Calculated properties

Compound, Symmetry, System, Functional, Remark, Result, observed
CaSc2SiO6, Cc, lattice fixed to that of CaAl2SiO6, DFT-r2SCAN, doubtful, electron effective mass 3.06 m0, -
magnesium gold indium sulfide Mg2AuInS4, I-42m, -, DFT-HSE06, -, volume 23.3 Å^3/atom, -
intermetallic AuAgCo6In4, P3m1, -, DFT-r2SCAN, -, length of lattice vector a 4.409 Å; unit-cell parameter c 11.05 Å; mass density 9.978 g/cm³; avg. NN distance rNN 2.618 Å, -
lanthanum platinum germanide La3Pt2Ge2, Immm, -, DFT-r2SCAN, -, mass density 8.869 g/cm³; avg. NN distance rNN 2.800 Å; length of lattice vector a 4.342 Å; unit-cell edge length b 4.410 Å; unit-cell parameter c 18.62 Å; average of the 3 shortest interatomic distances from the Pt site 2.600 Å, -
intermetallic Co2NiCu2, R-3m, -, DFT-PBEsol, -, DOS near EF (about ±0.2 eV) 0.877 states/eV per atom; spin polarization ratio near the Fermi energy -63.07 %; maximum atom-resolved spin moment 1.597 μ_B, -
intermetallic Ca2MgNi4Al3, P-4m2, -, LAK, -, DOS near EF (about ±0.2 eV) 0.558 states/eV per atom, -
InGaSSe, Pmn21, +2% biaxial strain in the (001) plane, DFT-PBEsol, doubtful: it relaxed to a cell whose proportions differ from the given one's by over 8%, directionally averaged hole effective mass (harmonic mean) 0.541 m0; energy relative to the unstrained structure 3.087 meV/atom; average in-plane stress (tensile positive) 1.238 GPa, -
titanium niobium antimonide Ti2NbSb, Ama2, -2.25% isotropic strain within the (001) plane, DFT-r2SCAN, -, volume 17.6 Å^3/atom, -
intermetallic TiNb3W3Al, R3, -, DFT-r2SCAN, -, length of lattice vector a 7.219 Å; unit-cell parameter c 8.837 Å; mass density 11.31 g/cm³; avg. NN distance rNN 2.616 Å; shortest Ti nearest-neighbour distance 2.844 Å; maximum first-shell bond length around titanium 2.857 Å, -
manganese iron cobalt germanide Mn3FeCoGe3, P6322, -, DFT-r2SCAN, doubtful: it includes the strain energy of another functional's geometry, formation energy per atom -0.13 eV/atom, -
intermetallic Ti5TaFe6, Immm, -, SevenNet-l3i5 (machine-learned potential), -, formation energy per atom -0.43 eV/atom, -
Sr4N2FBr, R-3m, -, DFT-PBEsol, -, volume 21.1 Å^3/atom, -
cesium aluminum telluride CsAlTe2, C2/c, -, PBEsol+D3(BJ), -, electron effective mass 0.67 m0, -
ZnPb4S3Se2, I4/mmm, -, DFT-PBEsol, -, volume 25.6 Å^3/atom, -
intermetallic Sc2Ir2Al, Immm, -, PET-OMat-S (machine-learned potential), -, formation energy per atom -0.95 eV/atom, -
intermetallic Ni5Cu2Au2, Immm, -, DFT-PBEsol, -, DOS near EF (about ±0.2 eV) 1.367 states/eV per atom; spin polarization ratio near the Fermi energy -59.63 %; maximum atom-resolved spin moment 0.370 μ_B, -
CuOF, C2/m, -, rVV10, -, formation energy per atom -0.86 eV/atom, -
CAl4Cl6O, R3m, -, r2SCAN+rVV10, -, mass density 1.877 g/cm³; avg. NN distance rNN 1.946 Å; length of lattice vector a 12.39 Å; unit-cell parameter c 6.960 Å; average distance from the Al site to the atoms in its nearest-neighbour shell 2.235 Å, -
Hf2SnGeO8, Pmmn, -, DFT-r2SCAN, -, mass density 8.073 g/cm³; avg. NN distance rNN 1.971 Å; length of lattice vector a 6.645 Å; unit-cell edge length b 6.674 Å; unit-cell parameter c 6.273 Å, -
barium titanium tin sulfide Ba2TiSnS6, P4mm, -1.6% isotropic strain within the (001) plane, DFT-PBEsol, -, volume 24.7 Å^3/atom, -
InGa5BSb7, R3m, -, PET-OMAD-S (machine-learned potential), -, formation energy per atom 0.04 eV/atom, -
copper cadmium gallium selenide CuCd2GaSe4, Pmn21, -, DFT-r2SCAN, -, formation energy per atom -0.65 eV/atom, -
HgCN2, P21/c, -1% isotropic strain within the (001) plane, rev-vdW-DF2, -, volume 15.4 Å^3/atom, unstrained HgCN2 (P21/c): volume = 15.25 Å³/atom (diffraction)
intermetallic Ta2Ru, C2/m, uniaxial [100] strain of +1.2%, DFT-r2SCAN, -, length of lattice vector a 10.36 Å; unit-cell edge length b 3.158 Å; unit-cell parameter c 6.514 Å; mass density 15.43 g/cm³; avg. NN distance rNN 2.682 Å; shortest Ru nearest-neighbour distance 2.673 Å, -
intermetallic Hf2V3Co, R-3m, at a pressure of 5 GPa, DFT-r2SCAN, -, DOS near EF (about ±0.2 eV) 0.648 states/eV per atom, -
intermetallic TiTaCu5Pt, Pmm2, -2.4% isotropic strain within the (001) plane, EAM (force field), -, volume 13.1 Å^3/atom, -
Cu2MnZrS4, Fmm2, -, HISS, -, calculated Eg 2.96 eV, -
Cd2NiO3, P-3m1, -, DFT-PBEsol, -, DOS near EF (about ±0.2 eV) 0.163 states/eV per atom; maximum atom-resolved spin moment 1.478 μ_B, -
intermetallic Mo4Ru2NiAl9, P4mm, -, DFT-PBEsol, without LO-TO splitting, highest Γ-point phonon frequency 426 cm⁻¹, -
C4H5N3O2, P1, uniaxial [010] strain of -2%, HSE06+D3, -, length of lattice vector a 4.084 Å; unit-cell edge length b 5.574 Å; unit-cell parameter c 5.993 Å; mass density 1.600 g/cm³; avg. NN distance rNN 1.169 Å; shortest C nearest-neighbour distance 1.079 Å, "C4H5N3O2 (P1): a = 3.898, b = 5.723, c = 6.267 Å (single crystal, 104.8 K, single-crystal X-ray diffraction, on the paper's own axes)"
LiAuH2S2, Pm, -, DFT-PBEsol, -, formation energy per atom -0.35 eV/atom, -
intermetallic HfTiIn4Al6, I-42m, -, PBEsol+DMFT, -, calculated Eg 0.00 eV, -